Calculated properties

Experiment gives NaLiTe (Pnma) a volume of 25.07 Å³/atom (diffraction). With rSCAN, we obtain for NaLiTe in F-43m a V/N of 28.2 Å3/atom.
Calculations on Ti3SnN2 in P63/mmc with GGA-PBEsol yield a V/N of 12.4 Å3/atom.
With GGA-PBEsol, we obtain for YGaH6 in R-3m (biaxially strained by +2% in the (0001) plane) a V/N of 8.5 Å3/atom.
Calculations on ordered Nb2In0.5Ga0.5 in C2/m with MS-B86bl yield a V/N of 18.1 Å3/atom.